Crystal & Space group & System & Theory & Remark & Result & experimental value \\
\hline
VMo7 & P4/mmm & molybdenum-site tungsten (W_Mo) (site 2 of 4), on 1 of 28 sublattice sites & HSE06 & - & substitutional energy 0.0 eV & - \\
ordered CdS0.375Se0.625 & P3m1 & selenium-site arsenic (As_Se) (site 2 of 5), on 1 of 15 sublattice sites & r2SCAN & doubtful: the moment doesn't fit the electron count, so bands are partly filled on this k-mesh & total magnetic moment per cell 0.556 μ_B; largest on-site spin moment 0.184 μ_B & - \\
stannite Cu2ZnSnSe4 & - & copper-site chromium (Cr_Cu), on 1 of 8 sublattice sites & r2SCAN+rVV10 & doubtful: the moment doesn't fit the electron count, so bands are partly filled on this k-mesh & computed maximum bandgap in the neighbourhood of the Fermi energy 0.211 eV; computed occupied-unoccupied gap 0.000 eV & undoped Cu2ZnSnSe4 (tetragonal (kesterite or stannite), I-4): band gap 0.93 eV (300 K, spectroscopic ellipsometry) \\
MgHf3N & Cmcm & (110) surface plane, thickness t = 6.3 Å & r2SCAN & - & computed E_g 0.0 eV & - \\
GeS2O8 & C2/m & oxygen-site fluorine (F_O) (site 2 of 3), on 1 of 24 sublattice sites & rVV10 & - & substitutional energy 0.2 eV & - \\
ordered PtGe0.5Si0.5 & P2_1/m & - & PBEsol & - & DOS near E_F (about ±0.4 eV) 0.264 states/eV per atom & - \\
WMo3Se7Te & P3m1 & In substituting for W, 1 in 4 & r2SCAN+D3(BJ) & - & substitutional energy 4.1 eV & - \\
MgCuAs & P3m1 & neutral Cu vacancy (10-fold site), 54-atom cell & TM & doubtful: the average over energy may be far from the value at the Fermi level itself, and can even change the other way & DOS near E_F (about ±0.4 eV) 0.095 states/eV per atom & - \\
TiAl3 & - & (111)-cut slab, ~9 Å thick, outermost Al replaced by Pt & v2-sregTM & - & DOS near E_F (about ±0.2 eV) 0.678 states/eV per atom & - \\
Ga2Al2NP3 & R3m & (11-20) surface, 9.2 Å film & mBEEF & - & valence band maximum below the vacuum level 5.7 eV & - \\
Cu3Si2 & R-3m & (10-11) surface plane, thickness t = 4.6 Å & r2SCAN & doubtful & DOS near E_F (about ±0.2 eV) 0.290 states/eV per atom & - \\
FrNaH2 & P4/nmm & (100) surface plane, thickness t = 4.5 Å & HSE06 & - & computed E_g 3.6 eV & - \\
NaICl2 & R-3m & neutral I-on-Na antisite, 28-atom cell & evGW0@r2SCAN & doubtful & computed maximum bandgap in the neighbourhood of the Fermi energy 1.949 eV; computed occupied-unoccupied gap 1.949 eV & - \\
Mg14CrGa & P-6m2 & neutral chromium antisite on the magnesium site (Cr_Mg) (next to 1 Cr, 1 Ga and 10 Mg), supercell size: 32 atoms & HSE06 & - & DOS near E_F (about ±0.4 eV) 0.318 states/eV per atom; degree of spin polarisation around E_F -7.48 %; total magnetic moment per cell 13.05 μ_B; largest on-site spin moment 4.351 μ_B & - \\
Ga6Sn & P4/nbm & (101) surface plane, thickness t = 4.7 Å & PBEsol & doubtful & DOS near E_F (about ±0.2 eV) 0.316 states/eV per atom & - \\
ordered PbS0.625Se0.375 & Pmm2 & neutral selenium self-interstitial (Se_i), pure-element reservoirs, 32-atom supercell & vdW-DF-cx & doubtful: it includes the strain energy of another functional's geometry & E_form 1.4 eV & - \\